C4H6CdClN2O4P (P-1): calculated and measured properties

Volume
- calculated, r2SCAN+rVV10: 10.73 Å³/atom
- expt.: 11.24 Å³/atom (293 K, diffraction)